First-principles data

Q: What does PBE+D3(BJ) give for bayerite H3AlO3 (-3% biaxial strain in the (100) plane)?
A: The lattice constant a is 4.760 Å, the lattice constant b is 8.399 Å, the lattice constant c is 4.912 Å, the density is 2.723 g/cm³, the mean distance to the nearest neighbour is 1.110 Å and the shortest distance from O to its first shell of neighbours is 0.981 Å.
In the lab, unstrained H3AlO3 (phase not stated) shows a density of 2.53 g/cm³.

Task: estimate the MACE-MPA-0 (machine-learned potential) result for HfTa2WC4 in R3m.
Answer: volume 11 Å³ per atom

Q: What does DFT (PBEsol) give for CoNiAl2 in P4/mmm (remark: without LO-TO splitting)?
A: The highest zone-center phonon frequency is 385 cm⁻¹.

Task: estimate the DFT (PBE) result for bcc In.
Answer: density of states within about 0.2 eV of the Fermi level 0.502 states/eV per atom and mean Fermi velocity 13.86 10⁵ m/s

Q: What does SCAN give for PdNi3 in P4/mmm?
A: The density of states within about 0.2 eV of the Fermi level is 1.179 states/eV per atom, the mean Fermi velocity is 3.023 10⁵ m/s, the spin polarisation near the Fermi level is -72.18 % and the largest spin moment on one atom is 0.796 μB.

Q: What does GFN1-xTB (tight binding) give for AgI in Fm-3m?
A: The energy relative to the P4/nmm structure is -31.02 meV/atom.

Task: estimate the PET-MAD-S 1.6 (machine-learned potential) result for GaAl3As4 in P-3m1 (-3.6% biaxial strain in the (11-20) plane).
Answer: energy relative to the unstrained cell 20.57 meV/atom and mean in-plane stress, positive in tension -5.126 GPa

Q: What does PET-OMat-S (machine-learned potential) give for chalcopyrite CdSnP2?
A: The shear modulus (Hill average) is 29.45 GPa, the Young's modulus (Hill average) is 75.00 GPa, the elastic constant C11 is 80.78 GPa, the elastic constant C12 is 40.99 GPa, the elastic constant C13 is 43.54 GPa and the elastic constant C33 is 79.06 GPa.

Task: estimate the DFT (PBE) result for CuMnSb in I-4m2 (+1% biaxial strain in the (100) plane).
Answer: volume 19 Å³ per atom

Q: What does DFT (PBE) give for CaBe2As2 in P-3m1?
A: The lowest optical phonon at the zone centre (negative if imaginary) is 81.77 cm⁻¹, the mean electronic relative permittivity is 10.43 and the long-wavelength refractive index (mean over directions) is 3.229.

Q: What does DFT-LDA give for bct Sn in I4/mmm?
A: The elastic constant C13 is 56.41 GPa, the elastic constant C33 is 53.46 GPa, the elastic constant C44 is 23.51 GPa, the Poisson's ratio (Hill average) is 0.430, the longitudinal speed of sound in a polycrystal is 2.933 km/s and the transverse speed of sound in a polycrystal is 1.026 km/s.
In the lab, Sn (I41/amd) shows a longitudinal speed of sound of 3300 m/s, or 3.3 km/s (293 K) and a transverse speed of sound of 1.67 km/s (polycrystal, 295 K). In the lab, Sn (beta (white tin), I41/amd) shows a Poisson's ratio of 0.33.

Task: estimate the DFT (PBEsol) result for NiAl2 in Immm.
Answer: lowest optical phonon at the zone centre (negative if imaginary) 215.0 cm⁻¹